DFT results

compound & symmetry & system & theory & remark & result & observed \\
\hline
Ag7 Au1 & Pmm2, no. 25 & neutral gold vacancy defect, silver-rich, 32 atoms/cell & PBEsol & - & defect formation energy 1.00 eV & - \\
B3 AlAs & - & (110) surface, 4.0 Å thick film & PBE+D3(BJ) & - & calculated E$_g$ 2.04 eV & bulk AlAs (F-43m): band gap 2.17 eV (298 K) \\
ordered GaP$_{0.5}$As$_{0.5}$ & P3m1, no. 156 & (11$\bar{2}$0) surface, 3.9 Å thick film & HSE06@PBE & - & EA 3.49 eV & - \\
SiGeO4 & P63 & - & PBE & - & volume 17.1 Å3/atom & - \\
Ga5AlPN5 & Cm & - & PBEsol & doubtful & DOS within ~0.4 eV of E$_F$ 0.017 states/eV per atom & - \\
Cu1 Li2 O2 & Immm, no. 71 & neutral copper vacancy defect, 25 atoms per supercell & rSCAN & doubtful & DOS within ~0.4 eV of E$_F$ 0.271 states/eV per atom & - \\
ordered PbS$_{0.5}$Se$_{0.5}$ & R$\bar{3}$m, no. 166 & bismuth incorporated on the lead sublattice, in-plane biaxial strain of +1.5%, (0001) orientation (pseudocubic {111}), 1-in-14 substitution & PBEsol & - & cell parameter a 4.308 angstrom; mean dopant-site bond length (CN = 6) 2.909 angstrom & - \\
Al1 As1 Ga1 In2 Sb3 & Cm, no. 8 & - & PBE & - & DOS within ~0.4 eV of E$_F$ 0.073 states/eV per atom; In$_2$GaAlSb$_4$–In$_2$GaAlAs$_4$ mixing energy (R3m endmembers as reference) 31.43 meV per atom & - \\
Hf1 Se6 Ti1 Zr1 & Cm, no. 8 & - & PBE+D3(BJ) & - & enthalpy of formation -1.25 eV atom⁻¹ & - \\
alpha-cristobalite SiO$_2$ & P4$_1$2$_1$2, no. 92 & (100) surface, 10.1 Å thick film & PBE & - & VBM depth below vacuum 7.04 eV & SiO2 (amorphous): ionisation energy 9.4 eV \\
F6 K2 Pt1 & P$\bar{3}$m1, no. 164 & (10$\bar{1}$0) surface, 5.1 Å thick film & HSE06@PBE & - & calculated E$_g$^dir 4.568 eV & - \\
Br2 Ni1 & - & sheet & LDA & - & largest local magnetic moment (spin contribution) 1.314 μ_B & - \\
Lu1 O7 Sc1 Si2 & C2, no. 5 & neutral oxygen vacancy defect (site 1 of 4), 33 atoms per supercell, pure elements as reference & PBE & doubtful: it includes the strain energy of another functional's geometry & defect formation energy 5.78 eV & - \\
ordered Si$_{2.5}$Ge$_{0.5}$N$_4$ & Pm, no. 6 & - & PBEsol & - & enthalpy of formation -1.07 eV atom⁻¹ & - \\
ordered KCl$_{0.5}$Br$_{0.5}$ & R$\bar{3}$m, no. 166 & (11$\bar{2}$0) surface, 4.5 Å thick film & PBE & - & EA 1.55 eV & - \\
Sr2HfO4 & Pbam & (010) surface, 5.2 Å film & PET-OMAD-S (machine-learned potential) & - & E$_{surf}$ 1.25 J/m^2 & - \\
monoclinic KO$_3$Cl & - & neutral chlorine vacancy defect, 40 atoms per supercell & PBEsol & - & calculated widest band gap in the vicinity of the Fermi level 2.658 eV; calculated energy separation between the highest filled and lowest empty states 1.133 eV & undoped KO3Cl (P21/m): band gap 8.0 eV (reflection and photoemission yield spectra) \\
HfTiS4 & P-3m1 & - & PBE0 & - & calculated widest band gap in the vicinity of the Fermi level 1.555 eV; calculated energy separation between the highest filled and lowest empty states 1.555 eV & - \\
C8 Hf1 Nb2 Ta4 Ti1 & P$\bar{1}$, no. 2 & - & LAK & - & DOS within ~0.4 eV of E$_F$ 0.295 states/eV per atom & - \\
Sr3Ca5 & I4/mmm & - & PBE & - & enthalpy of formation 0.02 eV atom⁻¹ & - \\
Ge2 S5 Sc2 & P$\bar{3}$m1, no. 164 & sheet, 2 ML & rev-vdW-DF2 & - & EA 5.19 eV & - \\
In2Al3As5 & C2 & - & r2SCAN & - & calculated widest band gap in the vicinity of the Fermi level 1.328 eV; calculated energy separation between the highest filled and lowest empty states 1.328 eV & - \\
Al2 In1 N3 & Cm, no. 8 & neutral indium vacancy defect (site 2 of 2), 36 atoms per supercell & PBE & - & mean radial displacement of the defect's first coordination shell (positive outward) 0.107 angstrom; greatest distance moved by any host atom 0.178 angstrom & - \\
As1 Cd2 Cl1 & R3m, no. 160 & - & PBEsol & - & bulk modulus K 33 GPa & - \\